Within GGA-PBEsol, Lu4As2SbBi in #10 is found to have a density of states within about 0.4 eV of the Fermi level of 0.196 states/eV per atom.
Ir4Sb3AsS4 in R3 was studied in TASK, where its mean electron effective mass equals 0.46 m_e.
A neutral Ga vacancy (next to 8 Ga, 2 Sr and 2 Zn) in SrZn3Ga9 in #2 (26-atom cell) was studied in GGA-PBEsol, where its mean outward shift of the defect site's first shell of neighbours equals -0.072 Å and its largest shift of a host atom equals 0.157 Å.
Within HSE06+D3(BJ), a sheet of SbSe2 in P-3m1 (3 layers) is found to have a density of states within about 0.2 eV of the Fermi level of 0.480 states/eV per atom.
The (110) facet of VCo8 in #139 (5.2 Å film) was studied in MEAM (force field), where its surface energy equals 2.26 J/m2.
Within HSE06, Sr3In2As4 in #12 is found to have a computed widest gap near the Fermi level of 0.782 eV and a computed gap between filled and empty levels of 0.782 eV.
Within LDA, Ge at the Al position (site 2 of 6) in Re4Al11 in #2 (4.55% Ge) is found to have a density of states within about 0.4 eV of the Fermi level of 0.197 states/eV per atom.
The (100) facet of TiCo in #62 (10.4 Å film) was studied in HISS (remark: doubtful: it includes the strain energy of another functional's geometry), where its surface energy equals 2.58 J/m2.
The (311) surface of L12 PtNi3 in Pm-3m (5.4 Å film) was studied in r²SCAN, where its density of states within about 0.2 eV of the Fermi level equals 0.715 states/eV per atom, its spin polarisation near the Fermi level equals -61.12 % and its largest spin moment on one atom equals 0.982 μB.
Within r²SCAN, In substituting for Ti in Ti2Pd3 in C2/m (1 in 12) (remark: doubtful: it includes the strain energy of another functional's geometry) is found to have a substitution energy of 0.04 eV.
YSc2Pd3 in P4/mmm was studied in BEEF-vdW (remark: doubtful: it includes the strain energy of another functional's geometry), where its formation energy equals -0.86 eV/atom.
Measurements on bulk SiBiTe3 (R-3) find a band gap of 0.25 eV (infrared absorption edge). Within LDA, a sheet of SiBiTe3 in P-31m (1 layer) is found to have a computed band gap of 1.42 eV.
Within MS-PBEl, a sheet of HfNbSn2S8 in Pm (1 layer) is found to have a work function of 5.60 eV.
Within BLYP, the (010) surface of LiLa2O3H in Immm (7.5 Å film) is found to have an ionization energy of 4.28 eV.
In at the Ge position in CdGePAs in #5 (1 in 10) was studied in GGA-PBEsol, where its computed widest gap near the Fermi level equals 0.225 eV and its computed gap between filled and empty levels equals 0.000 eV.
Within HSE06, P at the S position in Ta2NbIn2S6 in #5 (1 in 18) is found to have a density of states within about 0.4 eV of the Fermi level of 0.261 states/eV per atom.
ZnCdHgO3 in #12 was studied in GGA-PBEsol (remark: doubtful: the cell and its end members may not have kept one structure), where its energy of mixing from Cd2HgO3 and Zn2HgO3 in the R-3m structure equals 32.89 meV/atom.
In the lab, Mo3Si (Pm-3n) shows a volume of 14.64 Å³/atom (diffraction). A15 Mo3Si in Pm-3n was studied in r²SCAN, where its volume equals 14.6 Å³/atom.
A neutral Sc-on-Cu antisite defect (site 2 of 2) in ScCu4In3O8 in #10 (32-atom cell, from the pure elements) was studied in SevenNet-0 (machine-learned potential), where its formation energy equals -3.09 eV.
Within HSE06, BeCdZnTe3 in P3m1 is found to have a formation energy of -0.49 eV/atom.
Within r2SCAN+rVV10, As at the C position in a sheet of CoC4N2H4Cl2 (1 in 8) (remark: doubtful) is found to have an electron affinity of 4.89 eV.
HfNb3C2N2 in #8 was studied in PBEsol+DMFT, where its largest lasting moment of a d shell in the paramagnet equals 0.097 μB, its largest instantaneous moment of a d shell equals 1.642 μB and its mass enhancement of the quasiparticles equals 1.068.
Measurements on VB (Cmcm) find a formation enthalpy of -138.49 kJ/mol (298 K). Within HSE06, vanadium monoboride (VB) in #62 (remark: doubtful: it includes the strain energy of another functional's geometry) is found to have a formation energy of -0.99 eV/atom.
Bi at the Sb position in CsKAgSb in #11 (1 in 8) was studied in SevenNet-l3i5 (machine-learned potential) (remark: doubtful: it relaxed to a cell whose proportions differ from the given one's by over 8%), where its substitution energy equals 0.29 eV.
Within PET-OMAD-S (machine-learned potential), CdAl4AsP3S in Pm is found to have a volume of 21.6 Å³/atom.
Pb substituting for In (6-fold site) in NiIn3 in P42/mnm (1 in 24) was studied in r²SCAN, where its substitution energy equals 0.66 eV.
The (100) surface of RbMnSe2 in I-4m2 (7.9 Å film) was studied in vdW-DF-cx, where its work function equals 4.12 eV.
ZnHgV2O7 in #5 was studied in r²SCAN, where its computed band gap equals 2.34 eV.
Within BEEF-vdW, Ba at the La position in LaIr3Pt2 in #191 (1 in 6) is found to have a density of states within about 0.4 eV of the Fermi level of 0.882 states/eV per atom.
V3Fe2 in #123 was studied in PBEsol+DMFT, where its largest lasting moment of a d shell in the paramagnet equals 0.720 μB, its largest instantaneous moment of a d shell equals 1.882 μB and its mass enhancement of the quasiparticles equals 1.691.
Within mBEEF, a neutral N vacancy in RbC2N2I3 in #59 (32-atom cell) (remark: doubtful: differences from other cells or methods may come from unequal k-meshes, smearings or other settings) is found to have a largest spin moment on one atom of 0.469 μB.
Within r²SCAN, the (100) facet of ThFe2Si2 in #139 (8.0 Å film) (remark: doubtful: it includes the strain energy of another functional's geometry) is found to have a surface energy of 2.30 J/m2.